Simulation summary

[BEEF-vdW] Ba2Ni2Al (space group Immm): V/N = 26.8 Å3/atom
[r2SCAN] Ti4Mn2Rh4Au2Al3Ga (space group Fmm2, orthorhombic), -1.5% uniaxial strain along [010]: V/N = 14.1 Å3/atom
[PBEsol] NbCu7 (space group Fm-3m, cubic), -0.8% biaxial strain in the (001) plane: V/N = 12.4 Å3/atom
[PBEsol] YMn2GeSi (space group I4mm, tetragonal): V/N = 15.6 Å3/atom
[MACE-MPA-0 (machine-learned potential)] Hg4SnS5 (space group R-3m, rhombohedral): V/N = 22.3 Å3/atom
[r2SCAN+D3(BJ)] Bi2Se2Te (space group R3m, rhombohedral), +1% biaxial strain in the (0001) plane: V/N = 31.1 Å3/atom [experimental value: unstrained Bi2Se2Te (R-3m): volume = 29.43 Å³/atom (diffraction)]
[r2SCAN] In7AlSb8 (space group Amm2, orthorhombic), -1% uniaxial strain along [010]: V/N = 34.2 Å3/atom
[PET-OMat-S (machine-learned potential)] AgGaTe2 (space group P-4m2, tetragonal): V/N = 31.8 Å3/atom [experimental value: AgGaTe2 (I-42d): volume = 29.51 Å³/atom (diffraction)]
[SCAN+rVV10] CaLaAuCd (space group F-43m, cubic): V/N = 26.0 Å3/atom
[MACE-MPA-0 (machine-learned potential)] CsTmO2 (space group R-3m, rhombohedral): V/N = 18.3 Å3/atom
[rev-vdW-DF2] GaBN2 (space group Aem2, orthorhombic), at 1 GPa: V/N = 10.6 Å3/atom
[PET-OMat-S (machine-learned potential)] Cu3Ni (space group P4/mmm, tetragonal): V/N = 11.5 Å3/atom
[PBE] Fe2Rh3Au2P (space group Pbam, orthorhombic): V/N = 14.6 Å3/atom
[r2SCAN] La3Tl4Sn2 (space group C2/m): V/N = 30.7 Å3/atom
[PBEsol] Na2Zn2AsP (space group P-4m2, tetragonal): V/N = 19.3 Å3/atom
[GAM] BaSrCl4 (space group P4/mmm, tetragonal): V/N = 31.7 Å3/atom
[LDA] C5H12Cl2N4OZn (space group P-1, triclinic), at 3 GPa: V/N = 8.4 Å3/atom [experimental value: C5H12Cl2N4OZn (P-1) at ambient pressure: volume = 11.14 Å³/atom (100 K, diffraction)]
[PBEsol] Fe2Ni3Pd4 (space group C2/m, monoclinic): V/N = 12.6 Å3/atom
[r2SCAN] MnCo2Ni9 (space group I4/mmm, tetragonal), I4/mmm order with 67% unlike pairs: V/N = 10.8 Å3/atom
[r2SCAN] VCr7 (space group I4/mmm, tetragonal), at 6 GPa: V/N = 11.3 Å3/atom
[r2SCAN] MgZnSe2 (space group P-6m2, hexagonal), +3% uniaxial strain along [0001]: V/N = 23.9 Å3/atom
[TM] Zn3P2 (space group R-3c, rhombohedral): V/N = 16.2 Å3/atom [experimental value: Zn3P2 (P42/nmc): volume = 18.59 Å³/atom (diffraction)]
[MACE-MPA-0 (machine-learned potential)] PbGeTeO6 (space group P-6c2, hexagonal): V/N = 14.3 Å3/atom
[PET-MAD-S 1.6 (machine-learned potential)] InSbS2 (space group C2/m, monoclinic): V/N = 26.9 Å3/atom
[PBEsol] BAl4N2P3 (space group I-4m2, tetragonal): V/N = 14.1 Å3/atom
[r2SCAN] GaAl3BAs5 (space group R3m, rhombohedral), R3m order with 29% unlike pairs: V/N = 21.1 Å3/atom
[PBEsol] HfTiCr4 (space group Pmma): V/N = 13.7 Å3/atom
[r2SCAN] CeCoNiBi2 (space group P4/nmm) (remark: doubtful): V/N = 21.5 Å3/atom
[PET-OMat-S (machine-learned potential)] Ta2NbGa2 (space group P4/mbm, tetragonal): V/N = 16.9 Å3/atom
[PBEsol] Co2NiIn3 (space group I4/mmm, tetragonal), I4/mmm order with 67% unlike pairs: V/N = 14.7 Å3/atom
[MACE-MPA-0 (machine-learned potential)] Co7Ni5 (space group Pmm2, orthorhombic): V/N = 10.9 Å3/atom
[PBEsol] PbCd2SnSe4 (space group Pmmm): V/N = 24.8 Å3/atom